DFT results

| Formula | Symmetry | Case | Method | Remark | Result | observed |
|---|---|---|---|---|---|---|
| Ga6AlAs5Sb2 | I-4m2 | neutral arsenic monovacancy (V_As) (site 3 of 3), 28-atom cell, chemical potentials of the pure elements | DFT-PBEsol | - | ΔE_f 2.78 eV | - |
| NbRu2Al | P4/mmm | - | DFT (LDA) | - | calculated energy band gap 0.00 eV | - |
| Sr2BiSbO2Te3 | Cm | - | DFT-PBEsol | - | average volume per atom 27.0 A^3/atom | - |
| Nb6CN2(10-10) surface | P-31m | 18.4 Å thick film | rev-vdW-DF2 | doubtful: it includes the strain energy of another functional's geometry | specific surface energy 3.00 J m-2 | - |
| SrHfV2O8 | P-1 | - | DFT-HSE06 | - | calculated largest eigenvalue gap in the neighborhood of the Fermi level 4.695 eV; calculated energy of the lowest unoccupied state relative to the highest occupied state 4.695 eV | - |
| In2S3 | R-3c | - | optPBE-vdW | doubtful: the gap is so narrow that the bands may be crossed or inverted | calculated energy band gap 0.14 eV | In2S3 (beta, tetragonal, I41/amd): band gap 2.0 eV (single crystal, optical absorption) |
| ordered Sn0.25Si0.75O2 | P3m1 | - | DFT-r2SCAN | - | electron band mass 0.79 m0 | - |
| Y2InN | Cmcm | (110) surface, 10.3 Å film | HISS | - | vacuum work function 3.10 eV | - |
| EuFe2P2 | I4/mmm | (101) surface, 7.1 Å film | DFT-r2SCAN | - | vacuum work function 4.42 eV | - |
| MgPbSSe | P2/m | neutral lead-on-sulfur antisite defect (Pb_S), 32-atom host supercell | vdW-DF-C09 | - | cell spin magnetic moment 1.973 μ_B; max. atomic spin moment m_s 0.697 μ_B | - |
| ScAl2N3 | P3m1 | neutral scandium-on-aluminum antisite defect (Sc_Al) (site 3 of 4), 48-atom cell, chemical potentials of the pure elements | DFT-HSE06 | doubtful: it includes the strain energy of another functional's geometry | ΔE_f -0.40 eV | - |
| TaW3S2Se6 | P3m1 | - | GFN1-xTB (tight binding) | - | near-Fermi-level density of states (DOS, window half-width ≈ 0.4 eV) 0.342 states/eV per atom | - |
| FeCo2B(010) surface | Pnma | 16.3 Å thick film | DFT-PBEsol | - | mean distance to the closest neighbouring atom 2.018 angstrom; distance between the top and bottom atomic planes of the slab 15.31 angstrom; min. internuclear distance 1.959 angstrom | - |
| PdCu4In | F-43m | neutral palladium-on-indium antisite defect (Pd_In), 24-atom host supercell | DFT-HSE06 | - | near-Fermi-level density of states (DOS, window half-width ≈ 0.4 eV) 0.284 states/eV per atom | - |
| Si2C | I-4m2 | (100) surface, 8.1 Å film | DFT-r2SCAN | - | specific surface energy 1.63 J m-2 | - |
| ordered Hf1.5Zr0.5Rh | P4mm | niobium on the zirconium site (Nb_Zr), 1/4 substitution | DFT-r2SCAN | - | a-axis length 3.251 angstrom; c-axis length 10.54 angstrom; average distance from the dopant site to its 14 nearest neighbors 3.087 angstrom; relative change in mean atomic volume -0.966 % | - |
| La3PbC | R-3m | bismuth on the lead site (Bi_Pb), 1/7 substitution | DFT-PBEsol | - | near-Fermi-level density of states (DOS, window half-width ≈ 0.4 eV) 0.613 states/eV per atom | - |
| TaFeRhZn | F-43m | tin on the tantalum site (Sn_Ta), 1/8 substitution | PET-MAD-S 1.6 (machine-learned potential) | - | ΔE_sub 1.24 eV | - |
| In4Ga3As7 | Cm | mercury on the indium site (Hg_In) (site 3 of 4), 1/12 substitution | vdW-DF-C09 | doubtful: it includes the strain energy of another functional's geometry | ΔE_sub 0.92 eV | - |
| Sc4HfN4 | R-3m | (10-11) surface, 11.0 Å film | HSE03 | - | vacuum work function 3.44 eV | - |
| CoPTe(010) surface | P2_1/c | 14.4 Å thick film | DFT-PBEsol | - | vacuum work function 4.80 eV | - |
| NbW3S3Se5 | Pm | arsenic on the sulfur site (As_S) (site 2 of 3), 1/6 substitution | rVV10 | - | ΔE_sub 1.99 eV | - |
| MgBi2O4(010) surface | C2/m | 8.4 Å thick film | DFT-r2SCAN | - | EA 2.85 eV | - |
| V11Ru(001) surface | Immm | 18.7 Å thick film | DFT-PBEsol | - | specific surface energy 2.90 J m-2 | - |